Task: estimate the DFT-PBE result for rubidium tin tribromide (space group Pm3̄m) (+1% biaxial strain parallel to (111)).
Answer: mean atomic volume 40.9 Å³ per atom

Task: estimate the MACE-MPA-0 (machine-learned potential) result for Sr₂TiZrO₆ (space group P4/mmm).
Answer: mean atomic volume 13.5 Å³ per atom

Task: estimate the MACE-MPA-0 (machine-learned potential) result for InGa₃Al₂N₆ (space group Cm) (uniaxial strain ε = +1% along [100]).
Answer: mean atomic volume 12.0 Å³ per atom

Q: What does PET-MAD-S 1.6 (machine-learned potential) give for Hf3SiO8 (space group Pmm2)?
A: The mean atomic volume is 10.8 Å³ per atom.

Q: What does DFT-PBEsol give for InAl2As2Sb (space group Imm2) (-3% uniaxial strain along [001])?
A: The mean atomic volume is 26.3 Å³ per atom.

Task: estimate the DFT-PBEsol result for SnHfO₄ (space group I4₁/a).
Answer: mean atomic volume 11.2 Å³ per atom

Q: What does SevenNet-l3i5 (machine-learned potential) give for ScNaZr₂O₆ (space group I4̄2m)?
A: The mean atomic volume is 13.0 Å³ per atom.

Task: estimate the DFT-PBE result for ZrMoN2 (space group R-3m) (+0.75% biaxial strain in the (10-10) plane).
Answer: mean atomic volume 11.2 Å³ per atom

Task: estimate the DFT-PBEsol result for RhPtAl₂ (space group P4/mmm) (-1.5% biaxial strain parallel to (001)).
Answer: mean atomic volume 13.5 Å³ per atom

Task: estimate the DFT-PBEsol result for dirubidium tungstate (space group C2/m) (+1.5% biaxial strain parallel to (001)).
Answer: mean atomic volume 20.5 Å³ per atom
Experiment gives unstrained Rb2WO4 (C2/m) a volume of 20.38 Å³/atom (diffraction).

Q: What does DFT-r2SCAN give for platinum?
A: The mean atomic volume is 15.3 Å³ per atom.
When Pt (Fm-3m) is measured, the volume is 15.08 Å³/atom (diffraction).

Q: What does PBE+U give for CoAs₃O₉ (space group Cc)?
A: The mean atomic volume is 16.0 Å³ per atom.

Q: What does MACE-MPA-0 (machine-learned potential) give for Ba2NiWO6 (space group Fm-3m)?
A: The mean atomic volume is 13.8 Å³ per atom.
When it is measured, the volume is 13.12 Å³/atom (diffraction).

Task: estimate the DFT-PBEsol result for FeCo₂Ni₃ (space group C2/m) (under an applied pressure of 10 GPa).
Answer: mean atomic volume 10.1 Å³ per atom

Task: estimate the PET-OMat-S (machine-learned potential) result for HfCoSi₄ (space group Amm2).
Answer: mean atomic volume 14.2 Å³ per atom

Q: What does PET-OMAD-S (machine-learned potential) give for Ti₂VC₃ (space group Immm)?
A: The mean atomic volume is 9.5 Å³ per atom.

Q: What does DFT-PBE give for Zn₂HfSnO₆ (space group R3) (+0.8% biaxial strain parallel to (112̄0))?
A: The mean atomic volume is 12.0 Å³ per atom.

Task: estimate the AM05 result for NaCl-type indium(II) telluride (under an applied pressure of 2 GPa).
Answer: mean atomic volume 28.6 Å³ per atom
Experimentally, InTe (Fm-3m) at ambient pressure has a volume of 29.22 Å³/atom (diffraction).

Q: What does DFT-PBEsol give for In₃NAsSb (space group P3m1) (+0.8% biaxial strain parallel to (0001))?
A: The mean atomic volume is 25.7 Å³ per atom.

Q: What does DFT-r2SCAN give for Al₅P₃As₂ (space group I4̄m2)?
A: The mean atomic volume is 21.5 Å³ per atom.

Task: estimate the SevenNet-0 (machine-learned potential) result for CaAl₂Si₂ (space group P3̄m1).
Answer: mean atomic volume 21.3 Å³ per atom
Experimentally, CaAl2Si2 (P-3m1) has a volume of 21.11 Å³/atom (diffraction).

Task: estimate the DFT (LDA) result for LaAgPbSb (space group P4/nmm) (+1.5% biaxial strain parallel to (110)).
Answer: mean atomic volume 26.1 Å³ per atom

Q: What does CHGNet 0.3.0+D3(BJ) (machine-learned potential) give for monoclinic GaAlO₃ (uniaxial strain ε = +0.8% along [100])?
A: The mean atomic volume is 10.2 Å³ per atom.

Q: What does PET-OMAD-S (machine-learned potential) give for shandite-type Ni₃Tl₂S₂ (-1.5% biaxial strain parallel to (101̄0))?
A: The mean atomic volume is 16.3 Å³ per atom.